{"formula": "Cs3CuO3", "sg": "P-62m, No. 189", "xc": "GGA-PBE", "calculated least direct gap [eV]": 0.80}
{"formula": "Cs3Cd2F7", "sg": "P21/m, No. 11", "xc": "HSE", "calculated least direct gap [eV]": 6.32}
{"formula": "tetradymite (Bi2Te2S)", "xc": "rev-vdW-DF2", "calculated least direct gap [eV]": 0.25, "experimental value": "band gap = 0.22 eV (polycrystal, from the Seebeck coefficient against temperature)"}
{"formula": "Ag2BaS2", "sg": "P-3m1, No. 164", "xc": "GGA-PBE", "calculated least direct gap [eV]": 0.92}
{"formula": "Fe2(OH)3Cl (ferrous hydroxychloride)", "sg": "R-3, No. 148", "xc": "r²SCAN", "calculated least direct gap [eV]": 1.01}
{"formula": "SrLuCuS3", "sg": "Cmcm, No. 63", "xc": "GGA-PBE", "calculated least direct gap [eV]": 1.50}
{"formula": "CsCaBi", "sg": "P4/nmm, No. 129", "xc": "HSE", "calculated least direct gap [eV]": 1.70, "density [g/cm³]": 4.62}
{"formula": "BaSrScSbO6", "sg": "I-4, No. 82", "xc": "HSE", "calculated least direct gap [eV]": 5.65, "density [g/cm³]": 6.04, "energy above competing phases [meV/atom]": 11}
{"formula": "SrCu2ZnO4", "sg": "I4mm, No. 107", "xc": "HSE", "calculated least direct gap [eV]": 2.29}
{"formula": "RuAsTe", "sg": "P21/c, No. 14", "xc": "HSE", "calculated least direct gap [eV]": 1.14}
{"formula": "Cs3Sb7", "sg": "R3, No. 146", "xc": "HSEsol", "calculated least direct gap [eV]": 1.27, "density [g/cm³]": 4.17, "energy above competing phases [meV/atom]": 87}
{"formula": "Ra2AcBiO6", "sg": "I4/m", "xc": "HSE", "calculated least direct gap [eV]": 3.83}
{"formula": "delafossite copper tantalum nitride", "sg": "R-3m, No. 166", "xc": "HSE", "calculated least direct gap [eV]": 1.74}
{"formula": "KMo2Cl5F2", "sg": "C2, No. 5", "xc": "HSE", "calculated least direct gap [eV]": 3.72}
{"formula": "BiSI (bismuth sulfoiodide)", "sg": "I41md, No. 109", "xc": "HSE", "calculated least direct gap [eV]": 2.76, "experimental value": "BiSI (Pnma): smallest direct gap = 1.63 eV (room-temperature photoluminescence peak)"}
{"formula": "Cs6AsBr2Cl", "sg": "P21/c, No. 14", "xc": "HSE", "calculated least direct gap [eV]": 0.75}